Computed values

Hg2Ge2As3P (C2) by r²SCAN => shear modulus μ 33 GPa, Young's modulus (Y) 84 GPa
ScGdO₃ (Pnma, orthorhombic) by r²SCAN => mass density 6.64 g/cm³, decomposition energy ΔE_d (compound minus competing phases) -6 meV atom⁻¹, E_coh 7.11 eV per atom [measured: density 6.638 g/cm³ (perovskite, from unit-cell volume)]
Cu2ZnGeTeSe3 (Cm) by r2SCAN+rVV10 => incompressibility 67 GPa
GaZr₃C₂ (P6₃/mmc, hexagonal), dilute Cu solute by r²SCAN => solution energy of Cu 1.00 eV, enthalpy of solution of Cu at saturation 1.09 eV, lattice volume change per dissolved copper atom -2.3 Å3, heat of solution at saturation minus that from the element 0.09 eV
PbCaTe₂ (P4/mmm, tetragonal), neutral Te monovacancy by r2SCAN+rVV10 => net magnetic moment of the vacancy supercell relative to the pristine supercell 0.00 μB
Pd2AuBi (Fm-3m), (110) surface by RPBE => γ_surf 0.53 J m⁻²
LuAuAl (P-62m) by GGA-PBEsol => total magnetic moment per atom 0.00 μ_B/atom
ZnTe (P6222) by r2SCAN+rVV10, harmonic => r2SCAN-calculated lowest optical vibrational frequency at Γ (minus sign for imaginary modes) 51 cm^-1, r2SCAN maximum zone-center phonon frequency without the nonanalytic correction 198 cm^-1, r2SCAN frequency of the softest cell-doubling mode (imaginary shown as negative) 35 cm^-1, largest imaginary phonon frequency (r2SCAN, given as negative, 0 if none) 0 cm^-1, phonon cutoff frequency from r2SCAN 206 cm^-1, r²SCAN mean phonon frequency 120 cm^-1 [measured: ZnTe (zinc blende, F-43m): highest zone-centre phonon 177 cm⁻¹ (single crystal, 300 K, off-resonance Raman)]
Ir₂Ti₂La (I4/mmm, tetragonal), (0 0 1)-oriented surface by r²SCAN => work function Φ 2.80 eV
V₂TiO₄ (Fd3̄m, cubic), (1 0 0)-oriented surface, on: cation by r2SCAN+U => O adsorption energy at a metal or metalloid cation site -1.86 eV
Nb₈SnTi₇La₈Ba₁₂O₆₀ (P3m1, trigonal) by HSE => theoretical band gap 4.12 eV
Sc17Mo3ReO36 (P1) by r²SCAN (remark: the magnetic order is undecided) => total magnetic moment per atom 0.04 μ_B/atom
Ir₂Mn (C2/m, monoclinic) by r²SCAN => incompressibility 257 GPa
Ga₅Ba₆N (R3̄c, rhombohedral), (011̄2)-oriented surface by r²SCAN => γ_surf 0.57 J m⁻²
Zn₉Cu₂Th (I4₁/amd, tetragonal) by r²SCAN => atomic volume 15.0 Å³/atom
InPtHo (P6̄2m, hexagonal) by GGA-PBEsol => shear modulus μ 37 GPa, Young's modulus (Y) 101 GPa